DFT results

* TaNbSe5 in #8: MACE-MPA-0 (machine-learned potential) (remark: doubtful: it relaxed to a cell whose proportions differ from the given one's by over 8%) formation enthalpy -0.4 eV per atom
* Ca2TiGeN4 in I-4: DFT-PBEsol (remark: doubtful: the cell's symmetry or starting geometry may have kept it from a lower structure) cell volume per atom 14 Å^3/atom
* GeSi9C4 in #8: DFT-r2SCAN cell volume per atom 14 Å^3/atom
* MgZnSn4O10 in #38: DFT (LDA) electron band mass 0.24 mₑ
* La2Au4AgPb in #166: DFT-r2SCAN density of states N(E) averaged over approximately E_F ± 0.2 eV 0.372 states/eV per atom
* Sn3Si3N8 in #174: DFT-HSE06 calculated energy band gap 2.8 eV
* MnZrO3 in #148: DFT-r2SCAN (remark: doubtful) hole effective mass (harmonic mean over directions) 3.788 mₑ
* GaAlSb2 in #6: DFT-PBEsol calculated direct gap E_g,dir 0.395 eV
* MnBi2S2Te2, two-dimensional (2D) nanosheet: PW91 (remark: doubtful) conduction band minimum below the vacuum level 3.9 eV
* Hf2SSe3 in #156, ε_biax = -2% in the (0001) plane: DFT-HSE06 calculated energy band gap 0.6 eV; vs experimental value: unstrained Hf2SSe3 (alloy, P-3m1): band gap 1.35 eV (300 K, optical absorption edge)
* HfZr2S3Se3 in #156: GW (G₀W₀@PBE) calculated direct gap E_g,dir 2.113 eV
* Pb2CGe in #156: optB88-vdW calculated energy band gap 0.0 eV
* AlB3N2P2, two-dimensional (2D) nanosheet, ε_biax = +3% in plane: DFT-HSE06 (remark: doubtful) ionization potential (IP) 6.3 eV
* HfGe2SiO8 in #143, (0001) biaxial strain, ε_∥ = +2.4%, ε_⊥ = 0: CHGNet 0.3.0 (machine-learned potential) elastic strain energy 3.002 meV/atom, average in-plane stress (tensile positive) 1.007 GPa
* LaCrGe3 in P63/mmc, -3% uniaxial strain along [11-20]: DFT-PBEsol net magnetic moment μ 0.3 Bohr magnetons per atom; vs experimental value: unstrained LaCrGe3 (hexagonal, P63/mmc): saturation moment per atom 0.25 μB
* InGaSe2 in R3m: rVV10 bulk modulus B_0 29 GPa